Calculated properties

With LDA, we obtain for Pb3SSeTe in P3m1, trigonal (remark: doubtful: the gap is so narrow that the bands may be inverted) an effective mass of electrons of 0.11 m0. With LDA (VWN), we obtain for Co3AgPd2Sb6 in R-3 an electronic density of states near the Fermi level (within about 0.4 eV) of 0.654 states/eV per atom. Calculations on LaPtGe2Si in I4mm, tetragonal with HISS (remark: without LO-TO splitting) yield a maximum zone-center phonon frequency (no LO-TO splitting) of 370 cm^-1. Calculations on MoAs2 in C2/m, monoclinic (under biaxial strain of +2% in the (010) plane) with r²SCAN yield a cell parameter a of 9.253 Å, a cell parameter along the b axis of 3.286 Å, a lattice parameter c of 7.899 Å, a calculated density of 7.796 g cm⁻³, a nearest-neighbor distance averaged over all atoms of 2.571 Å and a smallest first-neighbour distance of molybdenum of 2.596 Å. In the lab, MoAs2 (monoclinic, C2/m) shows a = 9.064, c = 7.718 Å (single crystal, X-ray diffraction, on the paper's own axes). Calculations on Sc2GeN in P63/mmc, hexagonal with MACE-MPA-0 (machine-learned potential) yield a polycrystalline shear modulus in the Voigt-Reuss-Hill approximation of 70.60 GPa, a Hill Young's modulus EH of 176.1 GPa, a C11 of 198.2 GPa, a C12 of 66.50 GPa, a C13 of 73.59 GPa and a C33 of 222.5 GPa. With PET-OMat-S (machine-learned potential), we obtain for Ni3Co in P63/mmc (-1.2% biaxial strain in the (0001) plane) a volume of 11 Å³/atom. Calculations on rhombohedral BaBiO3 (-2% [0001] uniaxial strain) with GGA-PBEsol yield an energy relative to the unstrained structure of 2.722 meV per atom and an applied uniaxial stress (σ > 0 for tension) of -2.547 GPa. With PET-MAD-S 1.6 (machine-learned potential), we obtain for ilmenite-type ZnSnO3 in R-3 a C44 of 35.77 GPa, a ν (Hill average) of 0.358, a vL (polycrystal) of 5.972 km s⁻¹, a vt (polycrystal) of 2.810 km s⁻¹ and a Debye temperature from elastic constants of 418.4 K. With GGA-PBEsol, we obtain for UFeAl in P-62m, hexagonal a volume of 16 Å³/atom. With HSEsol, we obtain for CsKIn2Pb2 in P4mm (remark: doubtful: the k-mesh, or the interpolation on it, may be too coarse) an electronic density of states near the Fermi level (within about 0.2 eV) of 0.107 states/eV per atom. With HSE, we obtain for Y3GaO6 in Cmc21 (+2% biaxial strain in the (001) plane, other dimensions held) a computed lowest direct band-gap energy E_dir of 5.352 eV, an energy relative to the unstrained structure of 10.17 meV per atom and a half-trace of the in-plane stress tensor (compression negative) of 5.880 GPa. Experimentally, unstrained Y3GaO6 (Cmc21) has a band gap of 5.49 eV (powder, UV-visible absorption). With GLLB-SC, we obtain for ScGa2AlN4 in Pm (remark: doubtful) a directionally averaged hole effective mass (harmonic mean) of 0.694 m0. With r²SCAN, we obtain for GaBiO in R-3m, rhombohedral a formation energy from the elements of -0.8 eV per atom. With GGA-PBEsol, we obtain for UCuAs2 in P4/nmm, tetragonal a formation energy from the elements of -0.4 eV per atom. Calculations on CO2 in Pbcn, orthorhombic (pressurized to 3 GPa) with PBEsol+D3(BJ) yield an effective mass of electrons of 0.77 m0. With GGA-PBEsol, we obtain for CoPtAl6 in R3m, rhombohedral (using the CoNiAl6 cell parameters) an electronic density of states near the Fermi level (within about 0.2 eV) of 0.561 states/eV per atom, a degree of spin polarisation around EF of -23.11 % and a largest local magnetic moment (spin contribution) of 0.858 Bohr magnetons. Calculations on NiAgPd2Au2 in P3m1, trigonal with MACE-MPA-0 (machine-learned potential) yield a volume of 16 Å³/atom. Calculations on Ga2AlAs3 in Cmc21, orthorhombic (-1.5% [100] uniaxial strain) with HSE yield a volume of 23 Å³/atom. With GGA-PBEsol, we obtain for Rh2NiAl4 in R-3m, rhombohedral a volume of 14 Å³/atom. Calculations on ordered KPt2Se0.5S2.5 in Cm, monoclinic with HSE yield a formation energy from the elements of -0.8 eV per atom. With r2SCAN+rVV10, we obtain for NiNb2O6 in P42/mnm a volume of 11 Å³/atom. Measurements on NiNb2O6 (Pbcn) find a volume of 11.09 Å³/atom (diffraction). With PET-OMAD-S (machine-learned potential), we obtain for B5PBi2Sb2 in Imm2 a lowest zone-centre optic mode frequency (negative when imaginary) of 55.91 cm^-1. Calculations on ordered Ba1.5Sr0.5NiSbO6 in P-4m2, tetragonal with AM05 yield a computed band gap of 0.0 eV. Calculations on C2H6N10O2 in P-1 (at 4 GPa) with rVV10 yield a volume of 8 Å³/atom. In the lab, C2H6N10O2 (P-1) at ambient pressure shows a volume of 8.73 Å³/atom (153 K, diffraction).